Simulation summary

With DFT (LDA), we obtain for Ti4MoIr3 (I4/mmm, no. 139) an electronic density of states near the Fermi level (within about 0.2 eV) of 0.556 states/eV per atom. Calculations on Al2GaB2P5 (Cm) with hybrid DFT (HSE06) yield a mean interatomic distance between aluminum and its 4 nearest neighbouring atoms of 2.330 Å and a mean interatomic distance between gallium and its 4 nearest neighbouring atoms of 2.320 Å. Calculations on Tl2Ga2AlAs5 (R3m, no. 160) (lattice fixed to that of Tl2Ga2AlSb5) with AM05 yield an electronic density of states near the Fermi level (within about 0.2 eV) of 0.090 states/eV per atom. As measured, CaGe2O5 (P1) has a volume of 11.28 Å³/atom (diffraction). Calculations on titanite-type CaGe2O5 (C2/c, no. 15) with MACE-MPA-0+D3(BJ) (machine-learned potential) yield a volume of 12 A^3/atom. Experiment gives RuHf (Pm-3m) a volume of 16.90 Å³/atom (diffraction). Calculations on CsCl-type RuHf with PET-OMAD-S (machine-learned potential) yield a volume of 16 A^3/atom. With DFT (r2SCAN), we obtain for Sc3GaO (Pmmm) a density of 4.363 g/cm³, an average nearest-neighbor distance of 2.346 Å, a lattice parameter a of 3.294 Å, a cell length b of 4.214 Å, a lattice parameter c of 6.049 Å and a shortest distance between gallium and a neighbouring atom of 3.025 Å. Calculations on VRuCo2 (P4/mmm, no. 123) with hybrid DFT (HSE06) yield an electronic density of states near the Fermi level (within about 0.2 eV) of 0.579 states/eV per atom, an average band velocity magnitude at EF of 4.773 10⁵ m/s, a Hill-averaged shear modulus GH of 161.2 GPa, a Hill Young's modulus EH of 408.7 GPa, an elastic tensor component C11 of 425.3 GPa and an elastic tensor component C12 of 266.7 GPa. In the lab, Ga0.8Al0.2N (alloy, wurtzite, P63mc) shows a band gap of 3.88 eV (film, 295 K, optical transmission). With DFT-PBEsol, we obtain for ordered Ga0.8Al0.2N (I-4, no. 82) a computed lowest direct bandgap of 2.159 eV.